1. RbLaHf2O6 (space group P4/mmm): SevenNet-l3i5 (machine-learned potential) elastic constant C44 74.18 GPa, Hill-averaged Poisson ratio 0.269, isotropic aggregate V_P 5.991 km s⁻¹, S-wave velocity of the polycrystalline material 3.369 km s⁻¹, θ_D from elastic constants 460.9 K
2. Mn6ZnGeC2 (space group P4/mmm): DFT-LDA density of states within about 0.2 eV of the Fermi energy 0.857 states/eV per atom, spin polarization P close to the Fermi level -18.30 %, maximum local spin moment 1.541 Bohr magnetons, Hill shear modulus 131.0 GPa, aggregate Young's modulus Y (VRH) 335.2 GPa, elastic constant C11 538.4 GPa
3. BaAl2ZrO6 (space group R32): rigid-ion Morse (force field) (remark: without LO-TO splitting) ω_max(Γ) 866 cm-1
4. alpha-calcium: r2SCAN+D3(BJ) average volume per atom 42.4 Å3/atom [experiment: volume = 43.63 Å³/atom (299 K, diffraction)]